First-principles data

HSE06+D3 predicts that KLiAu2O4 in Pmmm has an atomic volume of 14.5 Å³ per atom.
r2SCAN+rVV10 gives Cu3NbTe2S2 in Cmm2 an atomic volume of 22.9 Å³ per atom.
r2SCAN meta-GGA predicts that cubic perovskite BaTiO3 has an atomic volume of 12.7 Å³ per atom. Experiment gives BaTiO3 (Pm-3m) a volume of 13.14 Å³/atom (298 K, diffraction).
VASP (PBEsol with hybrid band edges) predicts that GaAs grown in a hydrogen ambient (10^−1 bar, 950 °C, anion share 0.4) with Be at a doping level of 10^20.55 cm⁻³ and given a post-growth anneal at 550 °C (remark: in holes, at the solubility limit) has a base-10 logarithm of the doping limit per cm³ of 20.06.
HSE06 hybrid DFT predicts that AlTeI in Pnnm, No. 58 has a theoretical smallest direct gap of 3.06 eV.
a learned potential, on slabs that it relaxed and DFT didn't gives PbCl2-type BaF2 a Wulff-averaged surface energy from slabs optimized by a machine learning interatomic potential without DFT relaxation of 0.58 J/m², an area fraction of the dominant facet family in the Wulff shape (MLIP-relaxed slabs, no DFT relaxation) of 32 %, a flatness of the Wulff construction from slabs optimized with a machine-learned interatomic potential and not with DFT of 1.05, an equilibrium crystal shape (ECS) elongation from MLFF-relaxed slabs without DFT relaxation of 1.02 and a Wulff shape sphericity (MLIP-relaxed slabs, no DFT relaxation) of 0.94.
r2SCAN+rVV10 predicts that Au2InGa2Sn in R3m has a formation enthalpy of -0.16 eV atom⁻¹.
r2SCAN+rVV10 gives Be3Ga7AlI16 in P1, No. 1 an atomic volume of 35.3 Å³ per atom.
VASP (LDA) gives Cd knocked out of AlP at +0.2% strain a displacement threshold energy of 9.15 eV, an e-beam energy at the onset of atomic displacement of 349 keV, a formation energy of the Frenkel defect of 4.79 eV and a return barrier Eb of 0.385 eV.
GGA-PBE predicts that the (101) surface of Pt2Zn in I4/mmm has an E_vac − EF of 4.90 eV.
r2SCAN+rVV10 gives Rb2PdF4 in C2/m, No. 12 a formation enthalpy of -2.39 eV atom⁻¹.
the study of doping limits (r2SCAN, against HSE06's band edges) gives ordered Ba0.5Sr0.5Cu2O2 in I-4m2, No. 119 a p-type Fermi level limit above Ev of -0.06 eV and an n-type pinning energy below the CBM of 1.95 eV.
r2SCAN+rVV10 predicts that TlYS2 in R-3m, No. 166 has an atomic volume of 25.8 Å³ per atom.
GGA-PBE predicts that Th2Al in I4/mcm, No. 140 has a formation enthalpy of -0.23 eV atom⁻¹.
HSE06 trap levels in a multiphonon trap-assisted tunnelling and Tsu-Esaki device model predicts that a bilayer dielectric (dipole strength +0.3 V) of 1.6 nm SiO2 capped with 2 nm HfO2 containing isolated tin atoms has a log₁₀ of the gate current density Jg in A/cm² of -4.67.
GGA-PBE predicts that LuCu2Si2 in I4/mmm, No. 139 has an atomic volume of 15.4 Å³ per atom.
HSE06, with the vacuum from r2SCAN+rVV10 gives the (11-20) surface of TlScSe2 in R-3m, No. 166 an IP_HSE06 of 4.16 eV and an electron affinity (EA) from the HSE06 hybrid functional of 3.26 eV.
VASP (PBEsol with hybrid band edges) gives CuI (dopant: Na, doping density: 10^16/cm³, growth: 350 °C at anion share 1) a log10 of the p-type carrier density in 1/cm³ of 19.48, an acceptor energy level of 0.150 eV, a log₁₀(compensating charge density/cm⁻³) of 17.88 and a supersaturation in energy terms of -0.158 eV.
r2SCAN+rVV10 gives TlLuS2 in R-3m, No. 166 a ρ of 7.49 g/cm3, a formation energy with respect to competing phases of -44 meV atom⁻¹ and an atomisation energy per atom of 4.96 eV atom⁻¹.
r2SCAN, against HSE06's band edges gives an Au-on-Cu substitution in LaCuOS in P4/nmm, No. 129 an acceptor ionization energy ΔEA from the valence band edge of 2.27 eV and a depth of the deepest CTL from the closest band edge of 0.62 eV.
r2SCAN meta-GGA predicts that Cu2WTe4 in I-42m, No. 121 has a total magnetic moment per atom of 0.00 μB/atom.
Our DFT code (LDA) gives ⅔ H + ⅓ Br on Si(111) at +0.8% strain (remark: counted from the hydrogen-terminated face) a Δ(surface stress) of 0.115 N/m.
r2SCAN+rVV10 predicts that the (1 1 0) surface of B19 TiPt in Pmma, No. 51 has an E_vac − EF of 4.33 eV.
r2SCAN meta-GGA predicts that the (0 0 1) surface of Ba2CuSi in Pmmn, No. 59 has a surface energy per unit area of 0.39 J/m².
r2SCAN meta-GGA gives NiCuAl2 in P-3m1 an atomic volume of 13.1 Å³ per atom.
r2SCAN ΔSCF with a full core hole predicts that the +1.5%-strained HO–Si(NH)–O–Si–Br dimer structure has an O 1s chemical shift of 0.32 eV and a ΔBE(Si 2p, right atom) of 1.69 eV.
GGA-PBE gives CsIr2GaSi in I4mm, No. 107 a formation enthalpy of -0.24 eV atom⁻¹.
GGA-PBE predicts that Al3Sc alloyed with 1% Ti occupying Sc sites has a cross-slip plane antiphase boundary energy of 355 mJ/m², a lattice parameter change on solute addition of -0.133 % and a ΔE for site exchange of 2.76 eV.
a hybrid's calculation of manganese's light (HSE06 ΔSCF on r2SCAN+U's structure, scaled to measurement) predicts that Cs2ZnTi2O6 in C2221 has a Mn²⁺ photoluminescence (PL) energy of 2.20 eV.
r2SCAN+rVV10 predicts that ordered Ga0.75Al0.25Sb in P-43m, No. 215 has an atomic volume of 28.6 Å³ per atom.
r2SCAN+rVV10 predicts that Cs2LiAlCl6 in Fm-3m, No. 225 has a total magnetic moment per atom of 0.00 μB/atom.
HSE06 hybrid DFT predicts that TlAlO2 in R32, No. 155 has a total magnetic moment per atom of 0.00 μB/atom.